DFT results

Ba2Zn4Al2SiGe in Amm2 by vdW-DF3-opt2 → density of electronic states g(E) within roughly 0.2 eV on either side of the Fermi level 0.370 states/eV per atom
mercuric sulfate (HgSO4) in Pmn21 by DD-r2SCANH → theoretical band-gap energy 4.64 eV; vs experiment: band gap 4.13 eV (298 K, UV-Vis-NIR transmittance)
Ta2ZnC in R3m by r²SCAN → ΔH_f -0.44 eV per atom
NaMoGa2F6 in Fm-3m by r2SCAN+rVV10 → electron band mass 0.52 m_0
ordered Ta1.5Nb1.5Ir in Pmm2 by DFT-LDA (remark: doubtful: it includes the strain energy of another functional's geometry) → ΔH_f -0.43 eV per atom
SrCaAu2P2 in P-3m1 by GGA-PBEsol → lowest zone-centre optic mode frequency (negative when imaginary) 60.07 cm⁻¹
Sr2MnSnO6 in I4/m by SOGGA → electron band mass 0.86 m_0
InAlPSb in Pmm2, (001) biaxial strain, ε = -3% by PBEsol+D3(BJ) → average volume per atom 25.5 Å^3/atom
ordered MgS0.5Te0.5 in R3m, (0001) biaxial strain, ε = +1.5% by r²SCAN → lattice parameter a 4.333 Å, unit-cell edge length c 20.88 Å, calculated density 3.056 g/cm^3, average nearest-neighbor distance ⟨d_NN⟩ 2.550 Å, minimum first-shell distance around Te 2.732 Å, maximum first-shell Te–neighbour separation r_max 2.789 Å
WSSe in P-6m2 by SevenNet-0+D3(BJ) (machine-learned potential) (remark: without LO-TO splitting) → ω_max(Γ) 399 cm⁻¹; vs experiment: WSSe (Janus 2H-type monolayer, P3m1): highest zone-centre phonon 420 cm⁻¹ (monolayer, 298 K, Raman)
LaHf2Zn in P4/mmm by SevenNet-l3i5 (machine-learned potential) → elastic tensor component C44 30.11 GPa, Poisson's ratio ν_H in the Hill approximation 0.376, polycrystalline P-wave velocity 3.256 km/s, polycrystalline shear wave velocity 1.452 km/s, elastic-constant Debye temperature T_D 170.4 K
BaSr3Zn4O8 in Pm by GGA-PBEsol → polycrystalline shear wave velocity 2.940 km/s, elastic-constant Debye temperature T_D 405.3 K
LuIn2Al in P4/mmm by HSE12s → average volume per atom 22.3 Å^3/atom
Zn3CdSeS2Te in Cm by HSE → largest normal-mode wavenumber at the simulation cell's Brillouin-zone center 294.6 cm⁻¹, mixing energy relative to Zn4SeS2Te and Cd4SeS2Te in the Cm structure -14.57 meV/atom
Pt3Au2 in P-3m1 by r²SCAN → calculated density 20.16 g/cm^3, average nearest-neighbor distance ⟨d_NN⟩ 2.800 Å, lattice parameter a 2.800 Å, unit-cell edge length c 11.88 Å, average distance from the Au site to its 12 nearest neighbors 2.841 Å
SrCaBi2O6 in R3 by GGA-PBEsol → m_h* (harmonic average over directions) 2.403 m_0, Hill shear modulus 41.93 GPa, modulus of elasticity (Hill average) 108.9 GPa, elastic tensor component C11 169.0 GPa, elastic tensor component C12 87.89 GPa, elastic tensor component C13 57.83 GPa
Cu2ZnBr4 in P-42m, at p = 3 GPa by r²SCAN → theoretical band-gap energy 1.68 eV
RbAuTeSe2 in C2/c by PBEsol+D3(BJ) (remark: doubtful: the gap is so narrow that the bands may be inverted) → electron band mass 0.18 m_0
ordered Ba0.5Sr0.5Zn in P4/mmm by PET-MAD-S 1.6 (machine-learned potential) → lowest zone-centre optic mode frequency (negative when imaginary) 78.89 cm⁻¹
Ta6Ni3Pt in Amm2 by r²SCAN → average volume per atom 15.6 Å^3/atom
SOBr2 in P21/m by HSE06+D3(BJ) → electron band mass 1.96 m_0
MgCu2In in Fm-3m by PET-OMAD-S (machine-learned potential) → Hill shear modulus 31.28 GPa, modulus of elasticity (Hill average) 83.92 GPa, elastic tensor component C11 100.8 GPa, elastic tensor component C12 81.88 GPa, elastic tensor component C44 65.55 GPa, Poisson's ratio ν_H in the Hill approximation 0.341
NaCl-type zinc telluride by r²SCAN → density of electronic states g(E) within roughly 0.2 eV on either side of the Fermi level 0.465 states/eV per atom, mean Fermi velocity ⟨v_F⟩ 6.199 10⁵ m/s, relative energy vs. the sphalerite-type polymorph 341.3 meV/atom
YCuSe2 in C2/m by PET-OMAD-S (machine-learned potential) → B_0 54 GPa
Na2LiInBr2Cl4 in P1 by vdW-DF-C09 → ΔH_f -1.86 eV per atom
ordered KBr0.25Cl0.75 in Imm2 by r²SCAN → static dielectric constant κ 3.7
Al5P2As2Sb in I-4m2 by SOGGA → average volume per atom 22.9 Å^3/atom
NaPrSe2 in R-3m by r²SCAN → theoretical band-gap energy 0.00 eV
GaAsS3Se in P1 by DFT-LDA → ΔH_f -0.30 eV per atom
titanium dioxide (TiO2) in Pna21, under uniaxial strain of +2% in the [010] direction by r²SCAN → lowest zone-centre optic mode frequency (negative when imaginary) 27.15 cm⁻¹, average electronic part of the relative permittivity 2.989, static refractive index n(0) averaged over directions 1.729; vs experiment: unstrained TiO2 (phase not stated): refractive index 2.58; unstrained TiO2 (rutile, P42/mnm): electronic permittivity 7
BaCa3SbTe2Cl in Immm by AM05 → ΔH_f -1.54 eV per atom
MgZnTe2 in P-4m2, +1.5% biaxial strain in the (100) plane, other dimensions held by r²SCAN → strain-induced change in total energy 4.235 meV/atom, mean biaxial stress (tension positive) 1.457 GPa